Computed values

Compound; Symmetry; Theory; Remark; Result; experiment
tetragonal Rb4HfS4; I-42m, No. 121; HSE06 hybrid DFT; -; computed minimum direct band gap 3.45 eV; -
tetragonal CuBS2; I-42d, No. 122; HSE06 hybrid DFT; -; computed minimum direct band gap 2.74 eV; band gap = 3.61 eV (powder, UV-Vis diffuse reflectance)
ScInS3; Cmc21; HSE06 hybrid DFT; -; "computed minimum direct band gap 2.88 eV; bandgap calculated with spin–orbit coupling (SOC) 2.79 eV"; -
tetragonal ordered BeTe0.5Se0.5; P-4m2, No. 115; HSE06 hybrid DFT; -; computed minimum direct band gap 2.60 eV; -
K2AlF5; P4/mmm; HSE06 hybrid DFT; -; computed minimum direct band gap 8.83 eV; -
monoclinic barium bismuth oxide; C2/m, No. 12; r²SCAN+rVV10; -; "computed minimum direct band gap 1.27 eV; bandgap calculated with spin–orbit coupling (SOC) 0.21 eV"; -
Mg3SbN; Pm-3m; r2SCAN meta-GGA; -; computed minimum direct band gap 1.35 eV; Mg3SbN (Pm-3m): smallest direct gap = 1.3 eV (film, 295 K, optical absorption onset)
monoclinic Y2O2(O2); C2/m, No. 12; r²SCANh; -; "computed minimum direct band gap 5.59 eV; bandgap calculated with spin–orbit coupling (SOC) 5.40 eV; density 5.23 g cm⁻³; decomposition energy (negative if stable) 7 meV atom⁻¹"; -
h-BN; P63/mmc; HSE06 hybrid DFT; -; computed minimum direct band gap 6.02 eV; BN (hexagonal (h-BN), P63/mmc): smallest direct gap = 6.4 eV (film, 300 K, photocurrent spectroscopy)
monoclinic KYW2O8 (potassium yttrium double tungstate); C2/m, No. 12; HSE06 hybrid DFT; -; "computed minimum direct band gap 5.20 eV; bandgap calculated with spin–orbit coupling (SOC) 5.16 eV; density 6.51 g cm⁻³; decomposition energy (negative if stable) 12 meV atom⁻¹"; KYW2O8 (C2/c): band gap = 4.3 eV (single crystal), density = 6.5 g/cm³ (single crystal)
stannite CuZn2InS4; I-42m, No. 121; HSE06 hybrid DFT; -; "computed minimum direct band gap 2.06 eV; density 4.38 g cm⁻³; decomposition energy (negative if stable) 3 meV atom⁻¹"; -
Ba2Zn2Sb2O; P63/mmc; HSE06 hybrid DFT; -; computed minimum direct band gap 1.34 eV; -
tetragonal Ga2SiTe; I-42d, No. 122; HSE06 hybrid DFT; -; computed minimum direct band gap 1.55 eV; -
orthorhombic BiInTe; Pnma, No. 62; HSE06 hybrid DFT; -; "computed minimum direct band gap 1.07 eV; bandgap calculated with spin–orbit coupling (SOC) 0.52 eV; density 6.94 g cm⁻³; decomposition energy (negative if stable) -3 meV atom⁻¹"; -
tetragonal BeZnGe2As4; I-42m, No. 121; HSE06 hybrid DFT; -; "computed minimum direct band gap 0.72 eV; bandgap calculated with spin–orbit coupling (SOC) 0.35 eV; density 5.11 g cm⁻³; decomposition energy (negative if stable) 17 meV atom⁻¹"; -
monoclinic Cu2GeTeS2; Cc, No. 9; HSE06 hybrid DFT; -; computed minimum direct band gap 0.51 eV; -
Dy2GeCl2; R-3m; HSE06+D3; 4f levels left out; "computed minimum direct band gap 0.88 eV; bandgap calculated with spin–orbit coupling (SOC) 0.30 eV"; -
orthorhombic Y3InS6; Pnnm, No. 58; HSE06 hybrid DFT; -; "computed minimum direct band gap 1.85 eV; density 4.49 g cm⁻³; decomposition energy (negative if stable) 23 meV atom⁻¹"; -
In2TeO6; P321; HSE06 hybrid DFT; -; "computed minimum direct band gap 3.09 eV; bandgap calculated with spin–orbit coupling (SOC) 3.09 eV"; -
perovskite lanthanum scandium oxide; -; r²SCANh; -; "computed minimum direct band gap 5.51 eV; density 5.81 g cm⁻³; decomposition energy (negative if stable) -65 meV atom⁻¹"; band gap = 6.0 eV (onset of optical conductivity), density = 5.786 g/cm³ (perovskite, from unit-cell volume)
tetragonal BaSe3 (barium triselenide); P-421m, No. 113; vdW-DF-cx; -; computed minimum direct band gap 1.05 eV; smallest direct gap = 1.7 eV (powder, optical absorption edge)
orthorhombic Zn2SnGeN4; Pmn21, No. 31; r²SCANh; -; "computed minimum direct band gap 1.80 eV; bandgap calculated with spin–orbit coupling (SOC) 1.80 eV; density 6.41 g cm⁻³; decomposition energy (negative if stable) 11 meV atom⁻¹"; -
orthorhombic KLi2BO3; Pnma, No. 62; r²SCAN+rVV10; -; computed minimum direct band gap 4.91 eV; -
orthorhombic NaAuO2 (sodium aurate); Cmcm, No. 63; HSE06 hybrid DFT; -; computed minimum direct band gap 3.32 eV; -